zinc-blende SiGe in F-43m by WC => formation energy 0.02 eV/atom
half-Heusler ZrPdSn, -1% biaxial strain parallel to (111) by optB88-vdW => energy relative to the unstrained cell 3.029 meV/atom, mean in-plane stress, positive in tension -2.281 GPa
Sr₂Bi₂O₇ in Imma, +1% biaxial strain in (010), no Poisson relaxation by GGA-PBEsol => lowest optical phonon at the zone centre (negative if imaginary) 38.39 cm⁻¹
Pb₃CdSe₄ in C2/m by GGA-PBEsol => volume 26.8 Å³/atom
Sr₂Fe₂OSe₂F₂ in I4/mmm, under 12 GPa by GGA-PBEsol => net magnetic moment 0.51 μB/atom
IrNiSi4 in R-3m by TPSS => computed band gap 0.00 eV
Ti₆SeO₅ in P-62m, +2% biaxial strain parallel to (10-10) by r²SCAN => strain normal to the (10-10) plane -1.246 %
Sn₃PbGe₈ in Cm by GGA-PBEsol => mean distance from Sn to its 4 nearest neighbours 2.730 Å, mean distance from Pb to its 4 nearest neighbours 2.779 Å
InGa3PAs3 in R3m, +3% uniaxial strain along [1-100], other dimensions held by CHGNet 0.3.0 (machine-learned potential) => lowest optical phonon at the zone centre (negative if imaginary) 16.43 cm⁻¹
Rh3Ag in Cmmm, on the lattice of Pd3Ag by HSE => density of states within about 0.2 eV of the Fermi level 0.968 states/eV per atom, mean Fermi velocity 4.602 10⁵ m/s
Mg₂Si in Fm-3m, -2% biaxial strain parallel to (111) by r²SCAN => lattice constant a 6.261 Å, density 2.076 g/cm³, mean distance to the nearest neighbour 2.697 Å, shortest distance from Si to its first shell of neighbours 2.697 Å, longest distance from Si to its first shell of neighbours 2.755 Å, strain normal to the (111) plane 0.828 %; vs experiment: unstrained Mg2Si (CaF2 type, Fm-3m): density 1.988 g/cm³; unstrained Mg2Si (β, cubic, Fm-3m): a = 6.351 Å (precipitate phase in Al-Mg-Si alloys)
Pd₂Cd₃ in P-3m1 by WC => formation energy -0.29 eV/atom
Mo₄SnPb₃O₁₆ in R3 by PET-OMAD-S (machine-learned potential) => shear modulus (Hill average) 14.98 GPa, Young's modulus (Hill average) 37.10 GPa, highest zone-centre vibration of the computed cell 898.8 cm⁻¹, energy of mixing from MoSnO4 and MoPbO4 in the P213 structure -0.982 meV/atom, Poisson's ratio (Hill average) 0.238, longitudinal speed of sound in a polycrystal 2.727 km/s
Pb₂SrHf₂O₇ in I4/mmm by HISS+SOC => computed band gap 3.65 eV
Ni₃Al₂Sn in P-3m1 by r²SCAN => density 7.448 g/cm³, mean distance to the nearest neighbour 2.471 Å, lattice constant a 4.152 Å, lattice constant c 5.207 Å, mean distance from the Ni site to its first shell of neighbours 2.709 Å
LaYCo in Immm, +0.8% uniaxial strain parallel to [100] by mTASK => density of states within about 0.2 eV of the Fermi level 0.691 states/eV per atom
TaV₄CN₄ in P3m1 by rSCAN (remark: doubtful: it includes the strain energy of another functional's geometry) => formation energy -1.13 eV/atom
NbMo₂C₂ in R-3m by PET-OMAD-S (machine-learned potential) => bulk modulus 262 GPa
SiC in Cmmm, +1.6% biaxial strain parallel to (001) by PBEsol+D3(BJ) => energy relative to the unstrained cell 6.216 meV/atom, mean in-plane stress, positive in tension 4.316 GPa
Sc5InGaN7 in R3m by GGA-PBEsol => elastic Debye temperature 708.9 K
ordered Mg₀.₅Hg₁.₅La in P4/mmm by LDA => volume 24.2 Å³/atom
Cu2Sb-type MnAlGe, under 20 GPa by HSE => volume 13.3 Å³/atom; vs experiment: MnAlGe (P4/nmm) at ambient pressure: volume 15.15 Å³/atom (diffraction)
B-Ta2O5 in C2/c, -0.5% biaxial strain in the (001) plane by r²SCAN => lowest optical phonon at the zone centre (negative if imaginary) 84.90 cm⁻¹, mean electronic relative permittivity 5.128, long-wavelength refractive index (mean over directions) 2.264; vs experiment: unstrained Ta2O5 (phase not stated): electronic permittivity 4.84 (refractive index squared), refractive index 2.28 (at 400 nm)
SrCd₂PtPb in I4mm, in the unit cell of SrMg₂PtPb by r²SCAN (remark: without LO-TO splitting) => highest zone-center phonon frequency 152 cm-1
TaBrCl in P3m1 by LDA (remark: doubtful: the cells may be in different spin or electronic states, so their differences needn't come from the stated change) => computed band gap 0.00 eV
GaAl₂Bi₃ in Imm2 by optB88-vdW => volume 33.6 Å³/atom
PbMg5Se6 in C2/m by HSE03 => computed band gap 2.14 eV
Sr2LaFeO6 in Fm-3m by BLYP (remark: not the ground state) => lowest optical phonon at the zone centre (negative if imaginary) -163.2 cm⁻¹
ordered Mg₀.₅Hg₀.₅S in R-3m by vdW-DF-C09 => mean electron effective mass 0.23 m_e
Na₂Li₂Cd₂Se₃S in C2 by r²SCAN+D3(BJ) => hole mass (harmonic mean over directions) 0.478 m_e
ZnN₆ in C2, -2.4% biaxial strain in (001), no Poisson relaxation by DSH => computed smallest direct gap 6.576 eV
AlB2PAs2 in Imm2, +1.2% uniaxial strain along [010] by TASK => computed band gap 1.33 eV